Computed values

We ran DD-RSH-CAM on the Nb_Ta defect in wolframite-type scandium orthotantalate (substitution level 1/4) and found that its calculated widest gap near the Fermi level is 6.658 eV and its calculated gap between filled and empty levels is 6.658 eV.

We ran HSE06 on the V_O^× defect (next to 3 Si and 1 Zn) in Zn2GeSi2O8 (C2/m, no. 12) (supercell size: 39 atoms) and found that its calculated widest gap near the Fermi level is 3.345 eV and its calculated gap between filled and empty levels is 3.345 eV.

When the Se_P defect in wurtzite-derived Zn2PN3 (substitution level 1/6) is calculated with QSGW, the calculated widest gap near the Fermi level is 2.154 eV and the calculated gap between filled and empty levels is 2.154 eV. Experiment gives undoped Zn2PN3 (Cmc21) a band gap of 3.8 eV (powder, 295 K, diffuse reflectance).

When the Hg_In defect (site 1 of 2) in In3AlP2As2 (Amm2, no. 38) (16.7% Hg substitution) is calculated with HSE06, the calculated widest gap near the Fermi level is 0.818 eV and the calculated gap between filled and empty levels is 0.000 eV.

When the F_O defect in lanthanum yttriate (P6/mmm, no. 191) (substitution level 1/18) is calculated with r²SCAN+D3(BJ)-ATM, the calculated widest gap near the Fermi level is 2.287 eV and the calculated gap between filled and empty levels is 0.000 eV.

When a 2D form of LiCrBr4 is calculated with HISS, the calculated widest gap near the Fermi level is 2.936 eV, the calculated gap between filled and empty levels is 2.936 eV and the largest spin moment on one atom is 3.058 μB.

We ran HSE06 on GaSi3C3N (Pm) and found that its calculated widest gap near the Fermi level is 3.597 eV and its calculated gap between filled and empty levels is 3.597 eV.

We ran r²SCAN+D3(BJ)-ATM on the B_Si defect (site 1 of 6) in PtSi3P2 (P1, no. 1) (5.56% B substitution) and found that its calculated widest gap near the Fermi level is 0.660 eV and its calculated gap between filled and empty levels is 0.000 eV.